Calculations on ordered In₀.₇₅Ga₀.₂₅P in Cmmm with revPBE yield an electronic density of states near the Fermi level (within about 0.2 eV) of 0.517 states/eV per atom. With PET-OMat-S+D3(BJ) (machine-learned potential), we obtain for MoSSe in P-3m1 a B_0 of 56 GPa. When PtSb2 (Pa-3) is measured, the density is 10.964 g/cm³ (300 K) and a = 6.43 Å (powder X-ray diffraction with silicon standard). Calculations on geversite (PtSb₂) with GGA-PBEsol yield a mass per unit volume of 10.82 g/cm3, an avg. NN distance r_NN of 2.676 Å, a cell parameter a of 6.458 Å and an average distance from the Pt site to its 6 nearest neighbors of 2.676 Å. Calculations on WNbCo6 in P4/mmm (+3.6% biaxial strain in the (001) plane) with LDA yield a calculated VBM–CBM gap of 0.0 eV.